Computed values

When rutile MnF2 (P42/mnm) is calculated with SCAN, the elastic constant C33 is 173 GPa, the elastic constant C44 is 27.7 GPa and the elastic constant C66 is 76.3 GPa. Experimentally, it has a C33 of 162.8 GPa (rutile, single crystal, ultrasonic light diffraction), a C44 of 30.9 GPa (295 K, average of earlier room-temperature measurements) and a C66 of 72.08 GPa (rutile, single crystal, 300 K, ultrasonic velocity).
When Mg10Si3O14(OH)4 (Pnn2) is calculated with vdW-DF-cx, the elastic constant C33 is 268 GPa, the elastic constant C44 is 86.3 GPa and the elastic constant C66 is 85.9 GPa.